YSc3O6 (P21/m) by r²SCAN+rVV10 => crystal density 4.65 g/cm3, energy relative to the most stable decomposition products 29 meV per atom, cohesive energy E<sub>c</sub> 7.30 eV/atom
LuRhSn (P-62m) by r2SCAN => total magnetic moment per atom 0.00 μB per atom
Zn<sub>3</sub>Mn<sub>9</sub>O<sub>16</sub> (211) (P-4m2) by r2SCAN (remark: may be polar) => surface energy γ 1.27 J/m²
Ga<sub>2</sub>SiTe (I-42d) by HSE06 => heat of formation -0.21 eV/atom
Sr<sub>2</sub>RuNbO<sub>6</sub> (P4/mbm), neutral missing O atom (VO) by r2SCAN => total magnetic moment difference (cell with one vacancy minus perfect cell) -0.14 μ_B
NbIrGe (Pnma), (210) surface by r2SCAN => surface energy γ 1.94 J/m²
Li<sub>2</sub>CoSnO<sub>4</sub> (P2/m) by r²SCAN+U => heat of formation -1.89 eV/atom
Hg8Cd15ReSe16S8 (P1) by r2SCAN => cell volume per atom 27.8 Å3/atom
Zr<sub>10</sub>Ga<sub>3</sub>Bi<sub>3</sub> (P-62m) by r2SCAN => bulk modulus B<sub>0</sub> 111 GPa
Ba<sub>3</sub>RhZn<sub>3</sub> (Cmcm) by r2SCAN => bulk modulus B<sub>0</sub> 22 GPa
MgCd<sub>7</sub>O<sub>8</sub> (Cm) by HSEsol => heat of formation -1.25 eV/atom
La<sub>3</sub>NbO<sub>7</sub> (Cmcm) by G0W0 with spin-orbit coupling => theoretical energy gap 4.85 eV; vs measured: La3NbO7 (phase not stated): band gap 3.9 eV (powder)
SiC<sub>6</sub>P<sub>2</sub>H<sub>18</sub>Cl<sub>4</sub> (P2<sub>1</sub>/c) by r²SCAN+rVV10 => cell volume per atom 10.8 Å3/atom; vs measured: volume 11.17 Å³/atom (120 K, diffraction)
Nb2N3 (Pnma), (100) surface by r2SCAN => surface energy γ 1.54 J/m²
Cu<sub>16</sub>Al<sub>16</sub>TeSe<sub>16</sub>S<sub>15</sub> (C2) by r²SCANh => heat of formation -0.89 eV/atom
Mg2Ag5Sn (P4/mmm), (112) surface, slab: large by r2SCAN => adsorption energy of H<sub>2</sub>O calculated with the r²SCAN functional -0.66 eV, adsorption energy of NH<sub>3</sub> calculated with the r²SCAN functional -0.81 eV, adsorption energy of H<sub>2</sub>O relative to that of NH<sub>3</sub> at the r²SCAN level 0.155 eV